Calculated properties

formula & symmetry & case & measured & functional & result \\
\hline
Ca2AsI & R-3m & - & - & HSE06 & calculated least direct gap 2.56 eV \\
Cu$_{3}$AsS$_{4}$ & P-43m, No. 215 & - & Cu3AsS4 (Pmn21): smallest direct gap = 1.44 eV (optical and photocurrent spectra), band gap = 1.28 eV (powder, diffuse reflectance absorption edge); Cu3AsS4 (enargite, Pmn21): density = 4.37 g/cm³ & HSE06 & calculated least direct gap 0.60 eV; calculated band gap with spin-orbit coupling 0.12 eV; density 4.43 g/cm³; energy above competing phases 29 meV/atom \\
Sb$_{2}$SeS$_{2}$ & P2$_{1}$/m, No. 11 & nonmagnetic calculation & Sb2SeS2 (alloy, Pnma): band gap = 1.42 eV (film, optical transmission) & HSE06+D3 & calculated least direct gap 0.79 eV; density 5.33 g/cm³ \\
Mg$_{2}$InTaO$_{6}$ & R3, No. 146 & - & - & HSE06 & calculated least direct gap 5.64 eV; calculated band gap with spin-orbit coupling 5.49 eV \\
Mg3Se2S & Cc & - & - & HSE06 & calculated least direct gap 3.80 eV; density 2.90 g/cm³; energy above competing phases 15 meV/atom \\
CaV3O8 & P21/m & - & - & r2SCANh & calculated least direct gap 0.67 eV; density 3.56 g/cm³; energy above competing phases 28 meV/atom \\
Cu$_{2}$HgSiTe$_{3}$Se & Cm, No. 8 & - & - & HSE06 & calculated least direct gap 0.82 eV \\
PbZrO$_{4}$ & P2/c, No. 13 & - & - & HSE06 & calculated least direct gap 3.52 eV \\
Ca2AuTaO6 & P21/m & - & - & r²SCAN & calculated least direct gap 1.80 eV \\
spinel Y2CdS4 & Fd-3m & - & density = 3.94 g/cm³ (spinel, calculated from X-ray cell) & HSE06 & calculated least direct gap 2.11 eV; density 3.91 g/cm³; energy above competing phases -1 meV/atom \\
antifluorite lithium selenide & Fm-3m, No. 225 & - & - & HSE06 & calculated least direct gap 4.39 eV \\
Zn$_{2}$GeSe$_{4}$ & I-4, No. 82 & - & - & HSE06 & calculated least direct gap 2.02 eV; calculated band gap with spin-orbit coupling 1.88 eV \\
Ga$_{4}$SnSb$_{2}$Te & I-4, No. 82 & - & - & HSE06 & calculated least direct gap 0.58 eV; calculated band gap with spin-orbit coupling 0.35 eV; density 5.41 g/cm³; energy above competing phases 23 meV/atom \\
Gd$_{3}$NSe$_{3}$ & Pnma, No. 62 & - & - & HSE06 & calculated least direct gap 1.86 eV \\
Rb2BaO2 & Pbcn & - & - & PBE0 & calculated least direct gap 3.29 eV; calculated band gap with spin-orbit coupling 3.28 eV; density 4.36 g/cm³; energy above competing phases 25 meV/atom \\
Mg$_{5}$CdO$_{6}$ & P-3m1, No. 164 & - & - & HSE06 & calculated least direct gap 4.13 eV \\